Benchmark for Na10EuSn12 (I-43m)

Lattice constant a: calculated: PBE+U 11.33 Å | expt.: 11.219 Å (diffraction)
Volume: calculated: r2SCAN meta-GGA 30.81 Å³/atom; PBE+U 31.61 Å³/atom | expt.: 30.70 Å³/atom (diffraction)